Simulation summary

## Al2BP3 in P3m1
r2SCAN meta-GGA results
mean atomic volume: 18 Å3/atom

## Fe3PtNi2 in C2/m, +3% biaxial strain in the (001) plane, other dimensions held
EAM (force field) results
energy relative to the unstrained structure: 21.15 meV per atom
mean in-plane stress (negative in compression): 9.017 GPa

## ZrTiO4 in Cmmm, +3.6% biaxial strain in the (001) plane
rigid-ion Morse (force field) results
energy relative to the unstrained structure: 40.50 meV per atom
mean in-plane stress (negative in compression): 14.67 GPa

## disodium peroxide (NaO) in Immm
SevenNet-l3i5 (machine-learned potential) results
lowest zone-centre optic mode frequency (negative when imaginary): 154.6 cm^-1

## ordered LiTa0.5Nb0.5O3 in R3
DFT (PBEsol) results
E_form: -2.7 eV atom⁻¹

## spinel ZnGa2O4 in Fd-3m
SevenNet-0 (machine-learned potential) results
E_form: -1.8 eV atom⁻¹

## Ba2TiSnO6 in P4/mmm, +2% biaxial strain parallel to (110), zero out-of-plane strain
rigid-ion Morse (force field) results
energy relative to the unstrained structure: 11.13 meV per atom
mean in-plane stress (negative in compression): 6.291 GPa

## cesium hexaiodostannate(IV) double perovskite
HSE06 hybrid DFT results
calculated band-gap energy: 0.7 eV

## rock-salt AgF in Fm-3m
PET-MAD-S 1.6 (machine-learned potential) results
remark: without LO-TO splitting
highest optical phonon frequency at Γ: 201 cm^-1
measured: zone-centre TO phonon = 5.1 THz (NaCl structure)

## RbSe4I in F-43m
MACE-MPA-0 (machine-learned potential) results
remark: without LO-TO splitting
highest optical phonon frequency at Γ: 245 cm^-1

## ordered In0.25Ga0.5Al0.25As in R3m, -3% [0001] uniaxial strain
GFN1-xTB (tight binding) results
energy relative to the unstrained structure: 5.404 meV per atom
uniaxial stress (+ tensile, − compressive): -2.415 GPa

## ordered Hf0.5Zr1.5VN3 in P-3m1
r2SCAN meta-GGA results
remark: doubtful
density of states within about 0.4 eV of the Fermi energy: 0.605 states/eV per atom

## α-quartz silicon(IV) oxide
DFT (PBEsol) results
remark: without LO-TO splitting
highest optical phonon frequency at Γ: 1140 cm^-1
measured: highest zone-centre phonon = 1157 cm⁻¹ (1.5 K, infrared reflectivity fit)

## ordered CdS0.5Se0.5 in P3m1
DFT (PBE) results
mean atomic volume: 28 Å3/atom

## octalithium plumbate (Li8PbO6) in R-3
PBE0 results
calculated band-gap energy: 4.4 eV

## VCo3GeSi3 in R3
DFT (PBEsol) results
mean atomic volume: 12 Å3/atom

## Co3IrSi4 in R3
SevenNet-l3i5 (machine-learned potential) results
elastic stiffness constant C44: 62.58 GPa

## TiW3 in P2/m, -1.5% [001] uniaxial strain
DFT-LDA results
distance from titanium to the furthest atom in its first coordination sphere: 2.742 Å
mean strain normal to the load axis: 0.518 %

## LuRhCo in Imma, +1.5% biaxial strain in the (001) plane
DFT (PBEsol) results
distance from rhodium to the furthest atom in its first coordination sphere: 2.996 Å
relative change in the (001) interplanar spacing: -1.547 %

## BaO2 in Pnma
HSE06@PBE results
calculated band-gap energy: 5.2 eV

## Fe3NiP4 in Pm
DFT (PBE) results
density of states within about 0.2 eV of the Fermi energy: 0.398 states/eV per atom

## B1 lithium fluoride
PET-OMAD-S (machine-learned potential) results
mean atomic volume: 8 Å3/atom
measured: volume = 8.17 Å³/atom (diffraction)

## TiNb in Pmmn
r2SCAN meta-GGA results
remark: doubtful
mean Fermi speed: 2.905 10⁵ m/s

## Cd2SeTe in R-3m
DFT (PBEsol) results
density of states within about 0.2 eV of the Fermi energy: 0.308 states/eV per atom
mean Fermi speed: 4.892 10⁵ m/s

## CSi11 in R3
PET-OMat-S (machine-learned potential) results
mean atomic volume: 18 Å3/atom

## SnGeSe4 in I-4, +0.75% biaxial strain in the (001) plane
HSE06@PBE results
calculated band-gap energy: 2.2 eV

## cubic K3Bi in Fm-3m
r2SCAN meta-GGA results
E_form: -0.5 eV atom⁻¹
measured: K3Bi (Na3Bi type, P63/mmc): formation enthalpy = -54.1 kcal/mol (298 K)

## GaAlNP in P3m1, +3% [0001] uniaxial strain
DFT (PBE) results
calculated band-gap energy: 0.0 eV

## InAlO3 in R32, under biaxial strain of -1% in the (10-10) plane
SevenNet-l3i5+D3(BJ) (machine-learned potential) results
mean atomic volume: 11 Å3/atom

## NiPd in P4/nmm
DFT (PBEsol) results
net spin moment: 0.5 μ_B/atom

## In3Al2P5 in R3m, +1.2% biaxial strain in the (0001) plane
DFT (PBE) results
lattice constant a: 4.130 Å
c-axis length: 49.76 Å
theoretical density: 3.750 g/cm^3
average nearest-neighbor distance: 2.466 Å
distance from indium to the closest atom in its first coordination shell: 2.551 Å
distance from indium to the furthest atom in its first coordination sphere: 2.589 Å

## beta-molybdenum digermanide in I4/mmm
RPBE results
E_form: -0.1 eV atom⁻¹